Computed values

We ran DFT-PBEsol on RuCs2F6 [P-3m1, trigonal] and found that its lattice constant a is 6.169 Å, its density is 4.816 g/cm³ and its mean distance to the nearest neighbour is 2.192 Å. Experiment gives RuCs2F6 (P-3m1) a = 6.23, c = 5 Å (hexagonal, X-ray powder diffraction).
When Ir5NiGe4 [Pm] is calculated with BEEF-vdW (remark: doubtful: it includes the strain energy of another functional's geometry), the formation energy is 0.0 eV/atom.
When MnNiSn [Cmcm] is calculated with DFT-PBEsol, the magnetic moment is 1.1 μB/atom.
When ZnFeTa2 [P4/mmm, tetragonal] is calculated with MACE-MPA-0 (machine-learned potential), the formation energy is 0.0 eV/atom.
When OsP6O12 [R-3, rhombohedral] is calculated with r²SCAN+D3(BJ), the density of states within about 0.4 eV of the Fermi level is 0.263 states/eV per atom, the spin polarisation near the Fermi level is 51.46 % and the largest spin moment on one atom is 2.068 μB.
When Ca2AlBiO6 [Fm-3m] is calculated with DFT-HSE06, the formation energy is -2.2 eV/atom.
When CmPt2 [Fd-3m, cubic] is calculated with DFT-PBEsol, the magnetic moment is 2.3 μB/atom.
We ran r²SCAN-L on ordered Zr0.2Ti0.8O2 [P-3m1, trigonal] and found that its calculated band gap is 2.5 eV. In experiments on Zr0.2Ti0.8O2 (I41/amd), the band gap is 3.29 eV (nanostructure, UV/vis spectroscopy).